Computed values

Q: What does vdW-DF give for fcc Ca (Fm-3m) (+3% shear strain between [001] and [110])?
A: The density of states within about 0.2 eV of the Fermi energy is 1.187 states/eV per atom, the polarization-averaged intraband plasma energy is 4.362 eV, the orientationally averaged ρλ figure of merit is 12.45 10⁻¹⁶ Ω m², the E_strained − E_unstrained is 2.063 meV atom⁻¹ and the shear stress is 0.565 GPa.

Q: What does LDA give for TiTa2Ru3 (P4/mmm)?
A: The density of states within about 0.2 eV of the Fermi energy is 0.924 states/eV per atom.

Q: What does PBE give for SnGe (P6_3mc)?
A: The density of states within about 0.2 eV of the Fermi energy is 0.037 states/eV per atom.

Q: What does PBEsol give for B2 TiRu (Pm-3m) (at 1.5 GPa)?
A: The density of states within about 0.2 eV of the Fermi energy is 0.253 states/eV per atom, the average vF is 7.406 10⁵ m/s, the polarization-averaged intraband plasma energy is 5.019 eV and the orientationally averaged ρλ figure of merit is 14.33 10⁻¹⁶ Ω m².

Task: estimate the LDA result for HfMoN2 (P-6m2).
Answer: density of states within about 0.2 eV of the Fermi energy 0.622 states/eV per atom and average vF 2.904 10⁵ m/s

Task: estimate the PBEsol result for TiMo (Cmme).
Answer: density of states within about 0.2 eV of the Fermi energy 1.390 states/eV per atom and average vF 2.960 10⁵ m/s

Q: What does PBEsol give for LaAg (Pm-3m) (on the lattice of LaZn)?
A: The density of states within about 0.2 eV of the Fermi energy is 1.045 states/eV per atom and the average vF is 4.892 10⁵ m/s.

Task: estimate the PBEsol result for rock-salt InTe (at p = 1.5 GPa).
Answer: density of states within about 0.2 eV of the Fermi energy 0.450 states/eV per atom and average vF 10.30 10⁵ m/s

Task: estimate the r2SCAN result for WMo2 (P-3m1).
Answer: density of states within about 0.2 eV of the Fermi energy 0.501 states/eV per atom, average vF 7.976 10⁵ m/s, polarization-averaged intraband plasma energy 7.895 eV, intraband plasma frequency ωp (E ∥ ab) 7.805 eV, intraband plasma frequency ωp (E ∥ c) 8.071 eV and orientationally averaged ρλ figure of merit 7.366 10⁻¹⁶ Ω m²

Q: What does PBEsol give for HfTiSi (F-43m)?
A: The density of states within about 0.2 eV of the Fermi energy is 1.347 states/eV per atom, the average vF is 2.811 10⁵ m/s, the spin polarization near EF is 32.20 % and the largest on-site spin moment is 1.309 Bohr magnetons.

Q: What does PBE+D3 give for hcp Cd (P63/mmc)?
A: The density of states within about 0.2 eV of the Fermi energy is 0.240 states/eV per atom, the average vF is 13.02 10⁵ m/s, the polarization-averaged intraband plasma energy is 7.869 eV, the intraband plasma frequency ωp (E ∥ ab) is 7.574 eV, the intraband plasma frequency ωp (E ∥ c) is 8.426 eV and the orientationally averaged ρλ figure of merit is 12.26 10⁻¹⁶ Ω m².

Q: What does PBEsol give for ZrNbC (R3m)?
A: The density of states within about 0.2 eV of the Fermi energy is 0.670 states/eV per atom, the average vF is 3.822 10⁵ m/s, the G_Hill is 42.04 GPa, the modulus of elasticity (Hill average) is 116.6 GPa, the elastic modulus C11 is 302.1 GPa and the elastic modulus C12 is 117.0 GPa.

Q: What does r2SCAN give for L12 HfRh3 ((001) biaxial strain, ε = -3.6%)?
A: The density of states within about 0.2 eV of the Fermi energy is 0.817 states/eV per atom, the average vF is 4.660 10⁵ m/s, the polarization-averaged intraband plasma energy is 6.271 eV, the intraband plasma frequency ωp (E ∥ ab) is 6.381 eV, the intraband plasma frequency ωp (E ∥ c) is 6.044 eV and the orientationally averaged ρλ figure of merit is 7.036 10⁻¹⁶ Ω m².

Task: estimate the PBE result for WRhCo2 (P4/mmm).
Answer: density of states within about 0.2 eV of the Fermi energy 0.614 states/eV per atom, average vF 3.040 10⁵ m/s, spin polarization near EF -12.83 % and largest on-site spin moment 0.399 Bohr magnetons

Q: What does PBEsol give for TaGa3 (I4/mmm)?
A: The density of states within about 0.2 eV of the Fermi energy is 0.194 states/eV per atom, the average vF is 3.753 10⁵ m/s, the G_Hill is 86.84 GPa, the modulus of elasticity (Hill average) is 216.4 GPa, the elastic modulus C11 is 247.9 GPa and the elastic modulus C12 is 115.0 GPa.

Task: estimate the PBE result for beta-CoAl.
Answer: density of states within about 0.2 eV of the Fermi energy 0.399 states/eV per atom, polarization-averaged intraband plasma energy 3.992 eV and orientationally averaged ρλ figure of merit 17.21 10⁻¹⁶ Ω m²

Q: What does r2SCAN give for PtCu (Pmmn)?
A: The density of states within about 0.2 eV of the Fermi energy is 0.756 states/eV per atom, the average vF is 3.904 10⁵ m/s, the polarization-averaged intraband plasma energy is 5.657 eV and the orientationally averaged ρλ figure of merit is 8.282 10⁻¹⁶ Ω m².

Q: What does LDA give for Ca2N (R-3m) (at p = 3 GPa)?
A: The density of states within about 0.2 eV of the Fermi energy is 0.314 states/eV per atom and the average vF is 4.312 10⁵ m/s.

Q: What does PBE give for rock-salt HfN (Fm-3m) (at 1.5 GPa)?
A: The density of states within about 0.2 eV of the Fermi energy is 0.310 states/eV per atom, the average vF is 10.69 10⁵ m/s, the polarization-averaged intraband plasma energy is 9.188 eV and the orientationally averaged ρλ figure of merit is 6.588 10⁻¹⁶ Ω m².
In experiments on HfN (Fm-3m), the plasma energy is 8.09 eV (film, 295 K, Drude-Lorentz fit to published optical spectra).

Task: estimate the LDA result for OsSe2 (P4_2/mnm).
Answer: density of states within about 0.2 eV of the Fermi energy 0.338 states/eV per atom

Q: What does r2SCAN give for hexagonal close-packed Zr (uniaxially strained by +2.4% along [11-20], zero transverse strain)?
A: The density of states within about 0.2 eV of the Fermi energy is 0.863 states/eV per atom, the polarization-averaged intraband plasma energy is 4.002 eV, the orientationally averaged ρλ figure of merit is 14.63 10⁻¹⁶ Ω m², the E_strained − E_unstrained is 5.883 meV atom⁻¹ and the uniaxial tensile stress (negative in compression) is 3.325 GPa.

Task: estimate the LAK result for diamond-cubic Ge (Fd-3m) ((001) biaxial strain, ε = +1.5%) (remark: doubtful).
Answer: density of states within about 0.2 eV of the Fermi energy 0.003 states/eV per atom

Q: What does LDA give for Mo (Im-3m) (at p = 2.5 GPa)?
A: The density of states within about 0.2 eV of the Fermi energy is 0.627 states/eV per atom, the average vF is 8.148 10⁵ m/s, the polarization-averaged intraband plasma energy is 9.181 eV and the orientationally averaged ρλ figure of merit is 5.568 10⁻¹⁶ Ω m².
In the lab, Mo (Im-3m) shows a product of resistivity and mean free path of 6.2 10⁻¹⁶ Ω m² (film, 295 K, by Fuchs' model, Fuchs-Sondheimer fit of resistivity against thickness). In the lab, Mo (Im-3m) at ambient pressure shows a plasma energy of 7.5 eV.

Q: What does PBEsol give for AgBiTe2 (R-3m)?
A: The density of states within about 0.2 eV of the Fermi energy is 0.183 states/eV per atom and the average vF is 5.782 10⁵ m/s.

Task: estimate the PBE result for NbSiC2 (P-4m2).
Answer: density of states within about 0.2 eV of the Fermi energy 0.644 states/eV per atom, average vF 3.460 10⁵ m/s, G_Hill 51.50 GPa, modulus of elasticity (Hill average) 141.6 GPa, elastic modulus C11 331.0 GPa and elastic modulus C12 81.99 GPa

Task: estimate the r2SCAN result for hexagonal NbB2.
Answer: density of states within about 0.2 eV of the Fermi energy 0.327 states/eV per atom, average vF 8.532 10⁵ m/s, G_Hill 212.2 GPa, modulus of elasticity (Hill average) 513.8 GPa, elastic modulus C11 610.4 GPa and elastic modulus C12 120.2 GPa
Experimentally, NbB2 (P6/mmm) has a Young's modulus of 539 GPa (powder).

Q: What does r2SCAN give for Hf4CN2 (I4/mmm)?
A: The density of states within about 0.2 eV of the Fermi energy is 0.443 states/eV per atom.

Q: What does r2SCAN give for ScAu2 (I4/mmm)?
A: The density of states within about 0.2 eV of the Fermi energy is 0.340 states/eV per atom and the average vF is 6.038 10⁵ m/s.

Q: What does revTPSS give for GeS (P-6m2)?
A: The density of states within about 0.2 eV of the Fermi energy is 0.276 states/eV per atom and the average vF is 8.302 10⁵ m/s.

Task: estimate the PBE result for PtCaO2 (R-3m).
Answer: density of states within about 0.2 eV of the Fermi energy 1.486 states/eV per atom

Q: What does r2SCAN give for Ta2VNbC2 (P3m1)?
A: The density of states within about 0.2 eV of the Fermi energy is 0.310 states/eV per atom, the G_Hill is 130.0 GPa, the modulus of elasticity (Hill average) is 332.2 GPa, the elastic modulus C11 is 465.0 GPa, the elastic modulus C12 is 152.7 GPa and the elastic modulus C13 is 133.7 GPa.

Task: estimate the PW91 result for PdAgSn2 (P-3m1) (keeping the PdNiSn2 lattice).
Answer: density of states within about 0.2 eV of the Fermi energy 0.298 states/eV per atom and average vF 11.06 10⁵ m/s